Simulation summary

wurtzite silver iodide, after r2SCAN+rVV10 structural relaxation by GLLB-SC -> calculated minimum direct band gap 2.56 eV [expt.: band gap 2.8 eV]
TiOBr in Pmmn, on the r2SCAN+U+rVV10 structure by r2SCANh -> calculated minimum direct band gap 1.66 eV [expt.: band gap 2.0 eV (single crystal, transmittance edge)]
ferroelectric LiNbO3 in R3c by r2SCAN0 -> calculated minimum direct band gap 6.31 eV [expt.: smallest direct gap 3.9 eV (single crystal, 298 K, direct transition)]
ZnSc2S4 thiospinel, using the r²SCAN-relaxed structure by G₀W₀@HSE06 -> calculated minimum direct band gap 2.28 eV [expt.: optical gap 2.1 eV (at 300 K, by optical measurement)]
cubic zinc sulfide by rev-vdW-DF2 -> calculated minimum direct band gap 1.99 eV [expt.: band gap 3.6 eV (sphalerite, at Γ)]
lanthanum copper oxytelluride in P4/nmm, using the r²SCAN-relaxed structure by hybrid DFT (HSE06) -> calculated minimum direct band gap 2.21 eV [expt.: band gap 2.4 eV (powder, optical measurement)]
farringtonite Mg3(PO4)2 in P21/c by B3LYP -> calculated minimum direct band gap 7.32 eV
cadmium chromium sulfide thiospinel by B3LYP -> calculated minimum direct band gap 2.44 eV